Computed values

Compound; Symmetry; System; Theory; Remark; Result; lab value
Ta3WC2; P3m1; -; DFT (PBEsol); -; phonon-limited resistivity at 300 K 15.6 μΩ cm; -
TiAgCuAl; P4mm; -; DFT (PBEsol); -; calculated band gap 0.00 eV; -
GeSi₃; P3m1; -2% biaxial strain in the (0001) plane; DFT (PBEsol); -; volume 19.9 Å³/atom; -
SiSn; P-6m2; -; DFT (PBEsol); -; volume 26.8 Å³/atom; -
ZnSiN2; R3m; -; PBE+D3(BJ); -; mean electron mass 0.23 m_e; -
Ta₂TiCN₂; P6̄m2; -; PET-MAD-S 1.6 (machine-learned potential); -; bulk modulus 254 GPa; -
fluorite-type nickel disilicide; -; -; DFT (PBEsol); -; volume 13.0 Å³/atom; volume 13.17 Å³/atom (diffraction)
Sc₂PC₂; I4/mmm; on the lattice of Sc2BC2; r2SCAN+rVV10; -; density of states within about 0.2 eV of the Fermi level 0.294 states/eV per atom; -
AlMo₃; P4/mmm; -; EAM (force field); doubtful: it relaxed to a cell whose proportions differ from the given one's by over 8%; "shear modulus (Hill average) 79.96 GPa; Young's modulus (Hill average) 208.3 GPa; elastic constant C11 301.8 GPa; elastic constant C12 119.7 GPa; elastic constant C13 121.8 GPa; elastic constant C33 257.6 GPa"; -
3C-gallium monophosphide; -; -; DFT (PBEsol); -; bulk modulus 85 GPa; bulk modulus 91.43 GPa
wurtzite cadmium(II) telluride; P6₃mc; at 4.5 GPa; rev-vdW-DF2; -; volume 32.9 Å³/atom; CdTe (F-43m) at ambient pressure: volume 34.01 Å³/atom (diffraction)
3C-carborundum; F4̄3m; -1% uniaxial strain along [110]; PBE+D3(BJ); -; calculated smallest direct gap 4.501 eV; unstrained SiC (3C, F-43m): smallest direct gap 6.0 eV (298 K)
alpha-CsCl; Pm-3m; -; DFT (PBE); -; "shear modulus (Hill average) 7.48 GPa; Young's modulus (Hill average) 19.15 GPa; elastic constant C11 32.50 GPa; elastic constant C12 5.49 GPa; elastic constant C44 4.92 GPa"; shear modulus 10.1 GPa (298 K, Hill average of single-crystal elastic constants, ultrasonic), Young's modulus 25 GPa (cubic, 293 K, polycrystal average from single-crystal data), C11 36.6 GPa, C12 9 GPa (CsCl type, 298 K), C44 8 GPa (CsCl type, 298 K)
InGaP₂; P3m1; -; DFT (PBEsol); -; "density 4.510 g/cm³; mean distance to the nearest neighbour 2.406 Å; lattice constant a 3.986 Å; lattice constant c 6.595 Å; mean distance from the Ga site to its 4 nearest neighbours 2.401 Å"; -
GaCu₂; I4/mmm; -; PW91; -; "density of states within about 0.2 eV of the Fermi level 0.246 states/eV per atom; mean Fermi velocity 11.01 10⁵ m/s"; -
cubic boron nitride; -; at 5 GPa; HSE06@PBE; -; calculated smallest direct gap 10.68 eV; BN (hexagonal layered, P63/mmc): smallest direct gap 6.36 eV (film, 300 K, photocurrent excitation spectroscopy)
CaBe₂P₂; P3̄m1; -; r2SCAN+D3(BJ); -; mean electron mass 0.42 m_e; -
Hf₂CuAl; P4/mmm; on the lattice of Ti2CuAl; r2SCAN meta-GGA; doubtful; "Drude plasma energy (along c) 3.657 eV; resistivity times mean free path, ρλ (along c) 24.49 10⁻¹⁶ Ω m²"; -
AgSn; P3̄m1; -; DFT-LDA; doubtful; mean Fermi velocity 10.36 10⁵ m/s; -
Ga₂AlN₃; I4̄m2; on the lattice of In2AlN3; PBEsol+D3; -; calculated band gap 1.07 eV; Ga2AlN3 (alloy, P63mc): band gap 4.09 eV (film, photoluminescence peak)
rock-salt scandium monoantimonide; Fm3̄m; +0.5% biaxial strain in the (110) plane; MACE-MPA-0 (machine-learned potential); without LO-TO splitting; top optical phonon 195 cm-1; -
InPS₄; I4̄; -; PET-MAD-S 1.6 (machine-learned potential); -; lowest optical phonon at the zone centre (negative if imaginary) 83.51 cm⁻¹; -
hcp Mg; P63/mmc; +3% biaxial strain in the (0001) plane; DFT (PBEsol); -; volume 23.5 Å³/atom; unstrained Mg (P63/mmc): volume 23.24 Å³/atom (diffraction)
HAlO₂; Pmn2₁; -1.5% biaxial strain in the (001) plane; MACE-MPA-0 (machine-learned potential); -; "energy relative to the unstrained cell 4.032 meV/atom; mean in-plane stress, positive in tension -6.066 GPa"; -
Al3N2As; P3m1; -; PET-MAD-S 1.6 (machine-learned potential); -; energy of formation -0.90 eV/atom; -
ε-ZrH2; I4/mmm; -; DFT-LDA; -; elastic Debye temperature 401.8 K; -
TiPt₂; Cmmm; -; EAM (force field); -; lowest optical phonon at the zone centre (negative if imaginary) 79.33 cm⁻¹; -
Ga2PN; P-4m2; -; DFT (PBEsol); without LO-TO splitting; top optical phonon 493 cm-1; -
HfZr₂NbN₄; P6̄m2; -; PET-MAD-S 1.6 (machine-learned potential); -; energy of formation -1.81 eV/atom; -
MgZnSSe; P3m1; -1.5% biaxial strain in the (0001) plane; DFT (PBEsol); -; "lattice constant a 3.908 Å; lattice constant c 6.644 Å; density 3.792 g/cm³; mean distance to the nearest neighbour 2.403 Å; shortest distance from Se to its first shell of neighbours 2.429 Å; longest distance from Se to its first shell of neighbours 2.488 Å"; -
rock-salt strontium monotelluride; -; -; DFT-LDA; -; volume 35.0 Å³/atom; -
rock-salt indium monophosphide; Fm3̄m; -; PET-OMAD-S (machine-learned potential); -; volume 20.4 Å³/atom; InP (F-43m): volume 25.41 Å³/atom (diffraction)